Compound, Symmetry, System, lab value, Theory, Remark, Result
YAg3Sc2S6, P31m, -, -, DFT (r2SCAN), -, formation energy -1.47 eV per atom
La2Au5Ge3(120) slab, Ibam, -, -, DFT (r2SCAN), -, surface energy 0.88 J/m²
Mg5InAl9Te20, I-4, -, -, "derived from HSE06, and from the study of doping limits (r2SCAN+rVV10, against HSE06's band edges)", -, span between the two doping limits 0.92 eV
Ac3GaO, Pm-3m, -, -, DFT (r2SCAN), -, volume 28.8 Å³ per atom
Ir3Pd13Sb16, P2/m, -, -, DFT (r2SCAN), -, density 9.93 g/cm³; energy above competing phases 41 meV/atom; states at Fermi level 0.43 per eV per atom
YPd4Cu6Au2(001) slab, Immm, -, -, RPBE, -, adsorption energy of whole CO2 in RPBE -0.67 eV
La3Ga2CrO9, C2, -, -, r2SCAN+U, -, largest atomic moment 2.38 μB; magnetisation 0.00 T; lead of parallel spins over the best other order -22 meV per magnetic atom
KNa3Ga4Te8, P422, -, -, hybrid DFT (HSE06), -, computed band gap with spin-orbit coupling 0.85 eV
RbAg7Al7MoF32(001) slab, P1, -, -, DFT (r2SCAN), -, surface energy 0.36 J/m²
YRhSn, P-62m, -, -, DFT (r2SCAN), -, density 8.21 g/cm³; energy above competing phases -52 meV/atom; cohesive energy 5.23 eV/atom; states at Fermi level 0.59 per eV per atom
Fe18CoGa4Te4, P4/mmm, -, -, DFT (r2SCAN), -, density 7.58 g/cm³; energy above competing phases 125 meV/atom; cohesive energy 4.07 eV/atom; states at Fermi level 0.42 per eV per atom
Mg3AsN, P63/mmc, -, -, DFT (r2SCAN), -, bulk modulus 83 GPa
Ta3BC2, Cmcm, interstitial H atom, -, revTPSS, -, change of the cell's net moment with one H atom added 0.00 μB
Ba3Ca2As3(0001) slab, P6_3/mcm, -, -, r2SCAN+rVV10, may be polar, surface energy 0.65 J/m²
Ba2Ca2Cu2Ga2O6SeS, P2_1/m, -, -, HSE06+D3, -, magnetic moment 0.00 μB per atom
silicon disulfide, C2/c, -, -, DFT (r2SCAN), -, shear modulus 8 GPa; Young's modulus 20 GPa
HfPt5Ga2, I4/mmm, -, -, DFT (r2SCAN), -, shear modulus 72 GPa; Young's modulus 194 GPa
GdZn15GaGe15As24P8, P1, -, -, DFT (r2SCAN), -, volume 22.1 Å³ per atom
LaInSe2, R-3m, -, -, DFT (r2SCAN), -, computed band gap 1.41 eV
CeTi7N8, Fm-3m, (100) surface, -, DFT (r2SCAN), -, surface energy 1.16 J/m²
CsAlTe2, C2/c, -, -, hybrid DFT (HSE06), -, volume 40.4 Å³ per atom
MgPdAu2, P4/mmm, -, -, DFT (r2SCAN), -, volume 16.3 Å³ per atom
Mg11HgB18O39, P3m1, -, -, DFT (r2SCAN), -, density 3.36 g/cm³; energy above competing phases 22 meV/atom; cohesive energy 6.19 eV/atom
SrSc2O4, Cmcm, N on O's site, -, "r2SCAN, against HSE06's band edges", -, "defect's donor level, below the conduction-band bottom 3.58 eV; defect's deepest level, from the nearer band edge 1.79 eV; defect's acceptor level, above the valence-band top 1.79 eV; defect's classical barrier to capture 0.52 eV; peak energy of the acceptor's emission 1.54 eV"
arsenic trisulfide, P2_1/c, -, volume = 23.14 Å³/atom (diffraction), HSE06+D3, -, volume 21.8 Å³ per atom
YSbSi2As8Te6, P-1, -, -, DFT (r2SCAN), -, computed band gap 0.82 eV
BaZr4N6(100) slab, C2/c, -, -, DFT (r2SCAN), -, surface energy 0.74 J/m²
Ti7In2B12, R-3m, -, -, DFT (r2SCAN), -, magnetic moment 0.00 μB per atom
RbLi11TaSb3S16, P2_1, -, -, r2SCAN+rVV10, -, formation energy -1.07 eV per atom
Sr7HgZn16O24, P2/m, -, -, hybrid DFT (HSE06), -, computed band gap 2.42 eV
CaCeHfPN5, Fmmm, -, -, DFT (r2SCAN), -, magnetic moment 0.00 μB per atom
Hf5Ru8In5, I4/m, (110) surface, -, DFT (r2SCAN), -, work function 3.83 eV